[PBEsol] AlB2-type CrB2 [P6/mmm], +2.25% biaxial strain in the (11-20) plane (remark: without LO-TO splitting): highest zone-center phonon = 940 cm⁻¹
[HSE06] RhCuTe4 [P2/m], +0.8% uniaxial strain along [100]: calculated band gap = 0.00 eV
[PBEsol] orthorhombic Sr₂Mg₂HfScAu₄ [C222, orthorhombic], lattice fixed to that of Sr₂Mg₂HfScPt₄: lowest optical phonon at the zone centre (negative if imaginary) = 51.30 cm⁻¹
[B1WC] monoclinic ordered Ba₀.₂Sr₀.₄Ca₀.₄Te [C2/m, monoclinic] (remark: doubtful: it includes the strain energy of another functional's geometry): energy of mixing from BaCa4Te5 and BaSr4Te5 in the C2/m structure = 6.412 meV/atom
[HSE06] orthorhombic ReNbB₂ [Amm2, orthorhombic]: bulk modulus = 335 GPa
[HSE06] Mg2ZnP2 [P3m1], on the lattice of Mg2ZnAs2: calculated band gap = 1.50 eV
[PBEsol] hcp Ag, applied [11-20]–[0001] shear of +0.75%: density of states within about 0.2 eV of the Fermi level = 0.281 states/eV per atom, mean Fermi velocity = 13.31 10⁵ m/s, energy relative to the unstrained cell = 0.019 meV/atom, shear stress = 0.138 GPa
[r2SCAN+D3(BJ)] tetragonal ordered GaP₀.₂₅As₀.₇₅ [I-42m, tetragonal], lattice fixed to that of Al₄PAs₃: calculated band gap = 1.29 eV; vs experiment: GaP0.25As0.75 (alloy, F-43m): band gap 1.72 eV (film, photoluminescence)
[PBEsol] trigonal SrGdAu₂Ga₂ [P-3m1, trigonal]: density of states within about 0.2 eV of the Fermi level = 0.598 states/eV per atom, spin polarisation near the Fermi level = -14.60 %, largest spin moment on one atom = 6.971 μB
[PET-MAD-S 1.6 (machine-learned potential)] tetragonal Fr₂CaCl₄ [I4/mmm, tetragonal]: formation energy = -2.46 eV per atom
[PBEsol] SrCd2TeO6 [R-3]: bulk modulus = 116 GPa
[r2SCAN] orthorhombic SnS₂ [Pnnm, orthorhombic]: density = 3.852 g/cm³, mean distance to the nearest neighbour = 2.357 Å, lattice constant a = 5.314 Å, lattice constant b = 7.013 Å, lattice constant c = 4.230 Å, mean distance from the Sn site to its 6 nearest neighbours = 2.917 Å; vs experiment: SnS2 (hexagonal, P-3m1): density 4.5 g/cm³
[PBEsol] monoclinic Rb₂AcYTe₂S₂ [P2/m, monoclinic]: mean electronic relative permittivity = 5.515, long-wavelength refractive index (mean over directions) = 2.348
[HSE06] CaIn2Sn2 [P-3m1], on the lattice of CaIn2Ge2: density of states within about 0.2 eV of the Fermi level = 0.120 states/eV per atom
[OFR2] trigonal HfWPtS₆ [P3m1, trigonal]: density of states within about 0.2 eV of the Fermi level = 0.186 states/eV per atom
[rev-vdW-DF2] SnGeS4 [P21]: formation energy = -0.33 eV per atom
[PBEsol] hexagonal Ta₃In₃Al₂ [P-62m, hexagonal]: elastic constant C33 = 248.8 GPa, elastic constant C44 = 88.23 GPa, Poisson's ratio (Hill average) = 0.340, longitudinal speed of sound in a polycrystal = 4.241 km/s, transverse speed of sound in a polycrystal = 2.087 km/s, elastic Debye temperature = 264.2 K
[PBEsol] orthorhombic AgInS₂ [Pmn2₁, orthorhombic]: volume = 24.1 Å³ per atom; vs experiment: AgInS2 (R-3m): volume 19.76 Å³/atom (diffraction)
[HSE06] orthorhombic Fe₃CoNi [Cmcm, orthorhombic] (remark: doubtful: it relaxed to a cell whose proportions differ from the given one's by over 8%): formation energy = -0.16 eV per atom
[r2SCAN] HfMo5Ga2 [P-4m2]: lowest optical phonon at the zone centre (negative if imaginary) = 101.4 cm⁻¹
[HSE06] tetragonal CaMgAu₂ [P4/mmm, tetragonal]: lowest optical phonon at the zone centre (negative if imaginary) = 58.49 cm⁻¹
[r2SCAN+rVV10] triclinic Tl₂SiSe₃ [P-1, triclinic]: formation energy = -0.55 eV per atom
[LDA] Ag2ZnGeSe2Te2 [C2]: formation energy = -0.16 eV per atom
[r2SCAN] monoclinic In₃Al₃P₅Bi [Cm, monoclinic]: formation energy = -0.40 eV per atom